DFT results

[PBEsol] MnPt2Fe [Pmmm, orthorhombic], uniaxially strained by -1% along [010]: density of states within about 0.4 eV of the Fermi level = 0.680 states/eV per atom, largest spin moment on one atom = 3.396 μB, energy relative to the unstrained cell = 0.872 meV/atom, uniaxial stress, positive in tension = -2.025 GPa
[PBEsol] YLuO3 [P3m1], +2.4% uniaxial strain along [0001] (remark: without LO-TO splitting): top optical phonon = 526 cm-1
[LDA] MoSi2-type Ti2Pd [I4/mmm]: calculated band gap = 0.00 eV
[PBEsol] Al5Ga3Te4Se4, sheet: calculated smallest direct gap = 1.220 eV
[PET-OMat-S (machine-learned potential)] TaSiC2 [P3m1], +1.2% biaxial strain in the (0001) plane: energy relative to the unstrained cell = 3.752 meV/atom, mean in-plane stress, positive in tension = 3.934 GPa
[optB88-vdW] AuCu3-type YSn3 [Pm-3m], -2.4% uniaxial strain along [111]: volume = 27.2 Å³/atom
[r²SCAN] Ca2HfSnO6 [C2/m] (remark: doubtful): hole mass (harmonic mean over directions) = 2.255 m_e
[PET-OMat-S (machine-learned potential)] SnGe2Te3 [Cm], -3% biaxial strain in the (100) plane: energy relative to the unstrained cell = 16.48 meV/atom, mean in-plane stress, positive in tension = -3.082 GPa
[revPBE] CuS2 [Pnnm, orthorhombic], uniaxially strained by +1.5% along [100]: volume = 17.4 Å³/atom; vs experiment: unstrained CuS2 (P21): volume 15.50 Å³/atom (293 K, diffraction)
[RPBE] MoRe [P3m1]: density of states within about 0.2 eV of the Fermi level = 1.123 states/eV per atom, mean Fermi velocity = 3.721 10⁵ m/s
[MACE-MPA-0+D3(BJ) (machine-learned potential)] Mg2TiGeO6 [R3]: shear modulus (Hill average) = 88.22 GPa, Young's modulus (Hill average) = 224.8 GPa, elastic constant C11 = 322.3 GPa, elastic constant C12 = 132.4 GPa, elastic constant C13 = 81.81 GPa, elastic constant C33 = 270.4 GPa
[r²SCAN] Ga3P2As [Imm2, orthorhombic]: transverse speed of sound in a polycrystal = 3.457 km/s, elastic Debye temperature = 412.9 K
[optB88-vdW] InScMn2O6 [P-3m1], spins alternating (0001) planes: density of states within about 0.2 eV of the Fermi level = 0.143 states/eV per atom, largest spin moment on one atom = 3.361 μB
[PBEsol] WZrC [Pm, monoclinic]: density = 12.16 g/cm³, mean distance to the nearest neighbour = 2.363 Å, lattice constant a = 5.502 Å, lattice constant b = 5.139 Å, lattice constant c = 5.545 Å, β of the conventional cell = 90.43 °
[PBEsol] In4AlNAs4 [Cm]: energy of formation = -0.15 eV/atom
[PBE] Pb2GeSe3 [P-3m1, trigonal], ordered P-3m1 structure with 33% unlike-atom pairs: volume = 27.4 Å³/atom